Calculated properties

| compound | space group | case | experiment | functional | remark | result |
|---|---|---|---|---|---|---|
| Br8 Pd1 Pt1 | Imm2 | - | - | DFT (PBE) | - | volume 28.6 Å³/atom |
| Co2 Cu1 Ni1 | P-6m2 | - | - | MACE-MPA-0 (machine-learned potential) | - | shear modulus (Hill average) 79.37 GPa; Young's modulus (Hill average) 208.7 GPa; elastic constant C11 317.1 GPa; elastic constant C12 162.0 GPa; elastic constant C13 96.37 GPa; elastic constant C33 346.8 GPa |
| ditantalum silicide | P-3m1 | - | - | MACE-MPA-0 (machine-learned potential) | - | volume 16.9 Å³/atom |
| BaZrPt4 | F-43m | - | - | DFT (PBE) | doubtful: it includes the strain energy of another functional's geometry | formation energy -0.52 eV/atom |
| t-hafnia | - | +2% uniaxial strain parallel to [001] | unstrained HfO2 (monoclinic, P21/c): smallest direct gap = 5.61 eV (powder, 300 K, diffuse reflectance) | DFT (PBEsol) | - | computed smallest direct gap 4.727 eV |
| Bi1 Hf2 K1 O6 | Amm2 | - | - | DFT (PBEsol) | - | mean electron effective mass 1.07 m_e |
| Au1 Cd1 Nd1 | P63/mmc | - | - | DFT (PBEsol) | - | formation energy -0.58 eV/atom |
| Ge1 N8 Si3 Sn2 | Pm | - | - | SevenNet-l3i5 (machine-learned potential) | - | lowest optical phonon at the zone centre (negative if imaginary) 79.62 cm⁻¹ |
| Mo1 Re1 Te4 | - | 2D sheet | - | DFT (PBEsol) | - | mean distance to the nearest neighbour 2.677 Å; height between the outermost atoms 4.020 Å; lattice constant a 3.351 Å; lattice constant b 6.163 Å; mean distance from the Te site to its 3 nearest neighbours 2.718 Å |
| FePtPdNi | Pmmm | - | - | MS2 | - | density of states within about 0.2 eV of the Fermi level 0.674 states/eV per atom; mean Fermi velocity 3.782 10⁵ m/s; spin polarisation near the Fermi level -53.75 %; largest spin moment on one atom 3.304 μB |
| GeBi2Se2Te2 | R-3m | - | - | rVV10 | - | lattice constant a 4.276 Å; lattice constant c 39.97 Å; density 7.112 g/cm³; mean distance to the nearest neighbour 2.998 Å |
| C2 Si1 Ta1 | P3m1 | - | - | AM05 | - | volume 12.1 Å³/atom |
| WO3 | Pm-3m | +1.6% biaxial strain in the (110) plane | unstrained WO3 (P21/c): volume = 13.24 Å³/atom (diffraction) | WC | - | volume 14.1 Å³/atom |
| Cl1 Co2 N1 | P-4m2 | - | - | DFT (PBEsol) | - | lattice constant a 2.945 Å; lattice constant c 5.613 Å; density 5.707 g/cm³; mean distance to the nearest neighbour 1.917 Å |
| Hf1 O8 Sr1 Ta2 | Cm | (001) biaxial strain, ε∥ = +1.5%, ε⊥ = 0 | - | DFT (PBEsol) | - | mean distance to the nearest neighbour 1.980 Å; shortest distance from O to its first shell of neighbours 1.832 Å; longest distance from O to its first shell of neighbours 2.123 Å |
| HgZnSSe | R3m | - | - | DFT (PBE) | - | formation energy -0.46 eV/atom |
| Au2 Ge1 Si1 Sr2 | Pmm2 | - | - | PET-OMat-S (machine-learned potential) | - | formation energy -0.67 eV/atom |
| Al1 In1 Sb2 | P3m1 | - | - | PBE+D3(BJ) | - | computed band gap 0.35 eV |
| Hf3 O8 Si1 | Immm | atomic ordering with Immm symmetry | - | DFT (r2SCAN) | - | volume 11.2 Å³/atom |
| cubic rubidium cadmium fluoride | - | - | shear modulus = 25.7 GPa, C11 = 109.6 GPa, C12 = 37.3 GPa, C44 = 20.4 GPa | DFT (PBEsol) | - | shear modulus (Hill average) 24.18 GPa; Young's modulus (Hill average) 64.24 GPa; elastic constant C11 116.8 GPa; elastic constant C12 35.11 GPa; elastic constant C44 16.78 GPa; highest zone-centre vibration of the computed cell 492.3 cm⁻¹ |
| Bi2O3 | P-421c | - | Bi2O3 (P21/c): formation enthalpy = -578.2 kJ/mol (298 K) | DFT (PBEsol) | - | formation energy -1.20 eV/atom |
| Ca1 O4 Zn3 | Amm2 | - | - | DFT (PBEsol) | - | volume 13.6 Å³/atom |
| SnGe2C2 | R3m | - | - | PET-OMAD-S (machine-learned potential) | - | lowest optical phonon at the zone centre (negative if imaginary) -37.48 cm⁻¹ |
| Co1 Li1 Mn1 O4 | Imma | - | - | PBE+U | - | net magnetic moment 0.43 μB/atom |
| Cr2 Mn2 O7 | Fdd2 | - | - | PBE+U | - | formation energy -1.91 eV/atom |
| Nb3TiO8 | P2/m | +1.5% uniaxial strain along [001], other dimensions held | - | DFT-LDA | - | density of states within about 0.4 eV of the Fermi level 0.459 states/eV per atom |
| Hf1 Pt1 S4 | P2/m | (100) biaxial strain, ε = -1.2% | - | PBE+D3(BJ) | - | longest distance from S to its first shell of neighbours 2.527 Å; strain normal to the (100) plane 1.021 % |
| Cl1 N2 V1 Zr1 | F222 | - | - | DFT (r2SCAN) | doubtful | density of states within about 0.4 eV of the Fermi level 0.398 states/eV per atom |
| InAlS3 | R32 | - | - | DFT (PBE) | - | volume 20.1 Å³/atom |
| Al1 C1 Nb2 | R-3m | - | - | DFT-LDA | - | density of states within about 0.2 eV of the Fermi level 0.556 states/eV per atom; mean Fermi velocity 4.067 10⁵ m/s |
| Mo2 Se1 Te7 W2 | Pm | under +2.25% shear between [010] and [001] | - | r2SCAN+rVV10 | - | density of states within about 0.4 eV of the Fermi level 0.247 states/eV per atom; energy relative to the unstrained cell 0.835 meV/atom; shear stress 0.458 GPa |
| Ac3 Si1 | P63/mmc | - | - | PET-OMat-S (machine-learned potential) | without LO-TO splitting | highest zone-center phonon frequency 163 cm-1 |